Calculated properties

compound; space group; case; experiment; theory; remark; result
perovskite DyNiO3; Pnma; -; -; PBE+U; -; mean atomic volume 10.9 Å3/atom
Cd1 Cs2 O6 Se2; R-3m; -1.5% (10-10) biaxial strain; unstrained Cd1 Cs2 O6 Se2 (R-3m): volume 18.52 Å³/atom (298 K, diffraction); PET-OMat-S (machine-learned potential); -; mean atomic volume 19.4 Å3/atom
Ga4SeS3; P3m1; +0.5% biaxial strain in the (0001) plane; -; PET-OMat-S+D3(BJ) (machine-learned potential); -; mean atomic volume 22.4 Å3/atom
WSO6; P4/mmm; -; -; MACE-MPA-0 (machine-learned potential); -; lowest Γ-point phonon frequency excluding acoustic modes (imaginary reported as negative) -578.9 1/cm
In2Al3P2As3; R3m; -1.5% biaxial strain in the (11-20) plane, other dimensions held; -; RPBE; -; theoretical VBM–CBM gap 0.86 eV
BaCaHf2O6; P4/mmm; -; -; HSE06@PBE; -; theoretical VBM–CBM gap 5.46 eV
Pd2 Sb2 Y1; P4/nmm; -; -; r2SCAN; -; E_form -0.78 eV per atom
Cd1 In4 Se8 Zn1; C2; [001] axis strained uniaxially by +0.5%; -; r2SCAN; -; theoretical VBM–CBM gap 1.44 eV
YCrO3 (yttrium orthochromite); Pnma; -1.5% (001) biaxial strain; -; PBEsol; not the ground state; "first-shell O bond distance (max.) 2.264 Å; strain perpendicular to the (001) plane 1.516 %"
Ag3 Bi1; Pmm2; lattice parameters set to Ag3Sb values; -; rSCAN; -; "mean density of states in a window of roughly ±0.2 eV centred on E_F 0.269 states/eV per atom; mean carrier speed at the Fermi energy 10.39 10⁵ m/s"
Al2 N4 Sc1 Y1; Pmm2; -; -; PBEsol; -; hole effective mass m_h* harmonically averaged over directions 0.420 m₀
C2 Si1 Ti1; P63mc; lattice parameters set to HfSiC2 values; -; PW91; -; hole effective mass m_h* harmonically averaged over directions 1.113 m₀
NiSi (nickel monosilicide); Pmmn; -; "a = 3.021 Å (synchrotron powder XRD, on the paper's own axes); NiSi (orthorhombic, Pnma): density 5.92 g/cm³ (theoretical density)"; PBEsol; -; "lattice parameter a 2.964 Å; unit-cell edge length b 3.263 Å; unit cell dimension c 4.677 Å; ρ 6.371 g/cm³; mean nearest-neighbour (NN) spacing 2.334 Å"
V; Im-3m; at 1.5 GPa; -; r2SCAN; -; "mean density of states in a window of roughly ±0.2 eV centred on E_F 1.645 states/eV per atom; mean carrier speed at the Fermi energy 4.174 10⁵ m/s"
Ge1 Hf1 O6 Si1; P2; -; -; CHGNet 0.3.0 (machine-learned potential); -; lowest Γ-point phonon frequency excluding acoustic modes (imaginary reported as negative) -63.35 1/cm
In4P3Cl3; P-1; -; -; PBE+D3(BJ); -; theoretical VBM–CBM gap 0.00 eV
Cr3 Fe1 Na2 O8; C2/m; -; -; PBE+U; -; E_form -2.02 eV per atom
cubic perovskite GeTiO3; -; -; -; r2SCAN; -; average electron effective mass 0.29 m₀
Hf1 Mg4 O8 Si1; C2/m; [010] axis strained uniaxially by +2%; -; PBE; doubtful; hole effective mass m_h* harmonically averaged over directions 4.955 m₀
Hf1 S4 Sn1; -; two-dimensional crystal, ε_xx = +4.5%, other strain components zero, x ∥ shortest lattice vector; -; LDA; -; "strain energy E_s 17.25 meV per atom; 2D uniaxial stress σ (positive in tension) 3.218 N/m"
PbZrO3 (lead zirconium oxide); P4mm; -; PbZrO3 (Pbam): volume 14.25 Å³/atom (300 K, diffraction); PBE; -; mean atomic volume 15.0 Å3/atom
Na6PBi; P-6m2; +0.75% biaxial strain in the (0001) plane; -; PBEsol; -; "lattice parameter a 5.221 Å; unit cell dimension c 9.189 Å; ρ 2.893 g/cm³; mean nearest-neighbour (NN) spacing 2.952 Å; shortest bond length from Bi to its first coordination sphere 3.014 Å; first-shell Bi bond distance (max.) 3.454 Å"
Ru (elemental ruthenium); -; +0.75% (10-10) biaxial strain; -; PBE; -; "mean density of states in a window of roughly ±0.2 eV centred on E_F 0.858 states/eV per atom; mean carrier speed at the Fermi energy 6.195 10⁵ m/s; strain energy E_s 3.076 meV per atom; average of the two in-plane principal stresses (tension taken as positive) 4.870 GPa"
Mo1 N2 Nb1; P-3m1; [0001] axis strained uniaxially by -2%; -; PBE; -; theoretical VBM–CBM gap 0.00 eV
Bi-IV; Cmce; +1% biaxial strain in the (100) plane; unstrained Bi (R-3m): volume 35.38 Å³/atom (diffraction); PBEsol; -; mean atomic volume 31.1 Å3/atom
Cu1 Sb1 Sn8; C222; -; -; MACE-MPA-0 (machine-learned potential); -; E_form 0.06 eV per atom
monoclinic InGaO3; C2/m; +4.5% biaxial strain in the (010) plane, other dimensions held; -; PBEsol; -; "strain energy E_s 44.17 meV per atom; average of the two in-plane principal stresses (tension taken as positive) 11.92 GPa"
Ca1 Cd1 S8 Zn6; P-42m; -; -; PBE; -; mean atomic volume 22.1 Å3/atom
C1 Hf1 N2 Nb2; P-3m1; -; -; revPBE; -; mean density of states in a window of roughly ±0.2 eV centred on E_F 0.362 states/eV per atom
NaLiGa2Se4; C2221; -; -; PBE+D3; -; theoretical VBM–CBM gap 1.94 eV
C2 Ge2 Si3 Sn1; P3m1; -; -; PBEsol; -; mean atomic volume 15.6 Å3/atom
C2 Hf1 N3 Nb2 Zr2; Imm2; [100] axis strained uniaxially by +2.4%; -; MACE-MPA-0 (machine-learned potential); -; mean atomic volume 12.0 Å3/atom